Within SOGGA, monoclinic Ge<sub>3</sub>PbC<sub>4</sub> in #6 is found to have an electronic density of states near the Fermi level (within about 0.2 eV) of 0.217 states/eV per atom.
rhombohedral HfSi<sub>5</sub>C<sub>6</sub> in #146 ((0001)-plane biaxial strain: +3%) was studied in GW (G₀W₀@PBE), where its theoretical direct gap E<sub>g</sub>,dir equals 2.907 eV.
Within r2SCAN+D3(BJ)-ATM, triclinic Bi<sub>3</sub>SbO<sub>8</sub> in #2 (remark: doubtful: it includes the strain energy of another functional's geometry) is found to have an enthalpy of formation of -1.34 eV atom⁻¹.
IrPdCuGa in F-43m was studied in DFT-LDA, where its electronic density of states near the Fermi level (within about 0.2 eV) equals 0.345 states/eV per atom and its avg. Fermi velocity v<sub>F</sub> equals 5.698 10⁵ m/s.
monoclinic Ba<sub>4</sub>TeSI<sub>2</sub> in #10 was studied in PET-OMat-S (machine-learned potential), where its lowest zone-center optical phonon frequency (negative if imaginary) equals 42.71 1/cm.
Within PET-OMat-S (machine-learned potential), LiNbO3-type LiTaO<sub>3</sub> is found to have a volume per atom of 10.8 A^3/atom. In experiments on it, the volume is 10.56 Å³/atom (diffraction).
Within PET-MAD-S 1.6 (machine-learned potential), triclinic Pd<sub>6</sub>Cu<sub>2</sub>AgZn<sub>3</sub> in #2 is found to have an enthalpy of formation of -0.29 eV atom⁻¹.
orthorhombic WMoPt<sub>2</sub> in #47 was studied in LDA (VWN), where its electronic density of states near the Fermi level (within about 0.2 eV) equals 0.786 states/eV per atom and its avg. Fermi velocity v<sub>F</sub> equals 3.779 10⁵ m/s.